Calculated properties

formula & symmetry & system & method & remark & result & measured \\
\hline
ZrGeTe & #129 & - & PET-OMat-S+D3(BJ) (machine-learned potential) & without LO-TO splitting & highest zone-center phonon 242 cm⁻¹ & - \\
PtNiAuZn & #216 & - & PET-OMat-S (machine-learned potential) & - & volume 14.4 Å³ per atom & - \\
GeZrO4 & P-4m2 & - & DFT (PBEsol) & - & electron effective mass 0.26 electron masses & - \\
Sn2HfRuO6 & #225 & - & DFT (PBE) & - & density of states within about 0.2 eV of the Fermi level 0.297 states/eV per atom; spin polarisation near the Fermi level -90.80 %; largest spin moment on one atom 1.375 μB & - \\
Ni3Cu3Sn2 & Pm & at 6 GPa & revPBE & - & volume 13.4 Å³ per atom & - \\
chalcopyrite copper indium diselenide & #122 & - & MACE-MPA-0 (machine-learned potential) & - & volume 25.4 Å³ per atom & volume = 24.26 Å³/atom (diffraction) \\
LiBiO3 & R-3c & - & mBJ & - & electron effective mass 0.70 electron masses & - \\
titanium orthosilicate & #30 & - & DFT (PBE) & without LO-TO splitting & highest zone-center phonon 828 cm⁻¹ & - \\
ZrGe3Si2N8 & #5 & (001) in-plane biaxial strain of -3% & DFT (PBEsol) & doubtful & hole mass (harmonic mean over directions) 1.340 m_e; energy relative to the unstrained cell 23.81 meV/atom & - \\
ScYAl2O6 & #44 & - & GW (G₀W₀@PBE) & - & calculated band gap 6.13 eV & - \\
NiSbSe4 & #10 & (001) in-plane biaxial strain of +0.75% & DFT (PBEsol) & - & volume 20.9 Å³ per atom & - \\
Ba3SeTe2 & #187 & - & DFT (PBE) & - & volume 41.9 Å³ per atom & - \\